Calculated properties

B1WC gives cubic CaO3Si perovskite in Pm-3m (+3% biaxial strain in the (110) plane) a theoretical electronic band gap of 4.92 eV.
HISS gives CdInSc2 in Fm-3m a theoretical electronic band gap of 0.00 eV.
hybrid DFT (HSE06) gives Se5Te in C2 (remark: doubtful: the result may owe much to the strain of another method's geometry) a theoretical electronic band gap of 0.85 eV.
B3LYP gives rutile GeO2 a theoretical electronic band gap of 3.96 eV. When it is measured, the band gap is 4.6 eV (rutile, single crystal, spectroscopic ellipsometry).
DFT (PBEsol) gives LaN2Sc in Cmmm (on the lattice of YScN2) a theoretical electronic band gap of 0.00 eV.
HSE06+D3(BJ) gives Cl4PdPtS4 in P-1 a theoretical electronic band gap of 0.42 eV.
WC predicts that Nb3Zn in Pm-3n has a theoretical electronic band gap of 0.00 eV.
MN12-SX predicts that Cs2KOBr in P4/mmm (on the lattice of Cs2KOI) (remark: doubtful: the run may have ended in a false, metastable or unconverged electronic or spin state) has a theoretical electronic band gap of 0.73 eV.
HISS predicts that Cl2O2Sr2Zn in I4/mmm has a theoretical electronic band gap of 4.21 eV. In experiments on Cl2O2Sr2Zn (I4/mmm), the band gap is 3.66 eV (powder, 295 K, diffuse reflectance).
DFT (PBEsol) gives Cd5HgSe4Te2 in P3m1 a theoretical electronic band gap of 0.00 eV.
HSE12s+SOC gives Al5IrRh4 in P4/m a theoretical electronic band gap of 0.00 eV.
hybrid DFT (HSE06) gives GaTi in P4/mmm a theoretical electronic band gap of 0.00 eV.